{"formula": "H2CdO2", "sg": "P-3m1", "case": "-1.6% biaxial strain in the (0001) plane", "xc": "PBEsol+D3(BJ)", "calculated band gap [eV]": 1.59, "lab value": "H2CdO2 (P-3m1): band gap 4.45 eV (nanostructure, 40 nm, optical absorption)"}